Computed values

NbWO₄ [#65]; PBEsol; formation energy from the elements -2.29 eV atom⁻¹
Al₃Ga₂PAs₄ [#160]; PET-OMat-S (machine-learned potential); volume 23.1 Å^3/atom
Sc3GaAlN5 [I4mm]; MACE-MPA-0+D3(BJ) (machine-learned potential); bulk modulus K 211 GPa
MgNb₂O₆ [#136], under biaxial strain of -1.5% in the (001) plane; PBEsol; out-of-plane strain normal to (001) 1.041 %
Sr₂TiN₂Br₂ [#139], -0.8% uniaxial strain parallel to [001]; PBEsol; unit-cell parameter a 4.110 Å; lattice parameter c 16.09 Å; crystallographic density D_x 5.021 g/cm³; average nearest-neighbor distance ⟨d_NN⟩ 2.427 Å; shortest N–X distance (X in the first shell) 2.055 Å; maximum first-shell N–neighbour separation r_max 2.055 Å
Hf₂TiSiO₈ [#119]; GW (G0W0 from PBEsol); calculated band gap E_g 6.20 eV
TaRuP₂ [#25], cell parameters taken from TaNbP₂; PBEsol; average DOS within approximately ±0.2 eV of the Fermi level 0.623 states/eV per atom
CrGaS2I2, sheet; HSE06; magnetic moment 0.50 Bohr magnetons per atom
MnCoNi₂ [#47], under biaxial strain of -1.6% in the (001) plane; SevenNet-0 (machine-learned potential) (remark: not the ground state); elastic strain energy 4.271 meV per atom; average in-plane normal stress (+ tensile, − compressive) -3.904 GPa
HfZr₂WN₄ [#156], external pressure of 4.5 GPa; PBE; volume 11.3 Å^3/atom
GaAs; Tersoff (force field); volume 22.6 Å^3/atom; vs experiment: volume = 22.59 Å³/atom (diffraction)
Mg3SeTe2 [P-3m1]; AM05; softest optical mode frequency at q = 0 (negative if unstable) 65.94 cm-1
Sn3Ge3N8 [Pm], +2.25% biaxial strain in the (001) plane; PET-OMAD-S (machine-learned potential); elastic strain energy 7.988 meV per atom; average in-plane normal stress (+ tensile, − compressive) 3.876 GPa
Ga2SeS [P63mc], +1.5% biaxial strain in the (0001) plane, other dimensions held; PBE+D3(BJ) (remark: doubtful); ε_s 9.7
Re₂S₃Te [#156], cell parameters taken from W₂S₃Te; PBE; average DOS within approximately ±0.2 eV of the Fermi level 0.727 states/eV per atom; near-E_F spin polarization 16.50 %; largest local spin magnetic moment μ_spin 0.394 μB
CuAlAsCl [#160], under biaxial strain of +2.4% in the (0001) plane; vdW-DF-cx; elastic strain energy 8.701 meV per atom; average in-plane normal stress (+ tensile, − compressive) 2.574 GPa
L12 Ag₃In, external pressure of 15 GPa; PBE; volume 16.7 Å^3/atom; vs experiment: Ag3In (Pm-3m) at ambient pressure: volume = 17.79 Å³/atom (diffraction)
ZrTa2C3 [P-3m1], +2.4% uniaxial strain along [0001]; PBEsol; softest optical mode frequency at q = 0 (negative if unstable) 96.99 cm-1
In2Ga3Al3N8 [Pm], +1% biaxial strain in the (100) plane; r2SCAN; calculated band gap E_g 1.88 eV
Fe2PCl, sheet; PBE (remark: doubtful: the cells may differ in a second way, such as a distortion that only some of them made, so their differences needn't come from the stated change); workfunction 5.49 eV
filled skutterudite LaRu4As12 [Im-3]; PET-OMAD-S (machine-learned potential); softest optical mode frequency at q = 0 (negative if unstable) 45.82 cm-1
VOF₃ [#113]; PBE+D3(BJ); crystallographic density D_x 3.017 g/cm³; average nearest-neighbor distance ⟨d_NN⟩ 1.728 Å; unit-cell parameter a 8.162 Å; lattice parameter c 4.096 Å; minimum nearest-neighbour distance for V 1.593 Å; vs experiment: VOF3 (phase not stated): density = 2.459 g/cm³ (293 K, pycnometry)
HgZnO₂ [#65], +2.4% uniaxial strain parallel to [100]; PBE; unit-cell parameter a 8.244 Å; lattice parameter b 9.234 Å; lattice parameter c 3.364 Å; crystallographic density D_x 7.729 g/cm³; average nearest-neighbor distance ⟨d_NN⟩ 2.066 Å; shortest Zn–X distance (X in the first shell) 1.990 Å
Ru3Co5 [Pmm2]; PBE (remark: doubtful: it includes the strain energy of another functional's geometry); formation energy from the elements 0.26 eV atom⁻¹
GeBi₄Te₇ [#164]; HSE06@PBE; calculated minimum direct energy gap 0.676 eV; vs experiment: band gap = 0.22 eV (0 K)
EuAgAs [#194]; PBE; magnetic moment 2.33 Bohr magnetons per atom; vs experiment: saturation moment per atom = 2.217 μB (single crystal, in a saturating field, in the basal plane, 2 K, dc magnetization at 9 T)
As [Cmce]; LDA; bulk modulus K 43 GPa; vs experiment: As (R-3m): bulk modulus = 63.1 GPa (298 K)
cubic KNbO₃; HSE06@PBE; calculated minimum direct energy gap 4.058 eV
NbWMo2 [P2/m], -1% biaxial strain in the (001) plane; PBE; average DOS within approximately ±0.2 eV of the Fermi level 0.470 states/eV per atom; average Fermi velocity 7.234 10⁵ m/s; elastic strain energy 3.952 meV per atom; average in-plane normal stress (+ tensile, − compressive) -3.893 GPa
Cd₄S₃Se [#156]; r2SCAN; C33 89.80 GPa; C44 14.10 GPa; VRH Poisson's ratio 0.371; polycrystalline P-wave velocity 4.011 km s⁻¹; shear sound speed (polycrystalline) 1.816 km s⁻¹; Θ_D (elastic) 205.2 K
PtPdS₄, atomically thin sheet, strained -3% along both in-plane axes; PET-MAD-S 1.6 (machine-learned potential); elastic strain energy 17.43 meV per atom; average in-plane stress (tensile positive) -2.764 N/m
Ga2Al4As3Sb3 [Cm], +2.25% shear strain between [100] and [010]; PBE0@PBE; calculated minimum direct energy gap 1.620 eV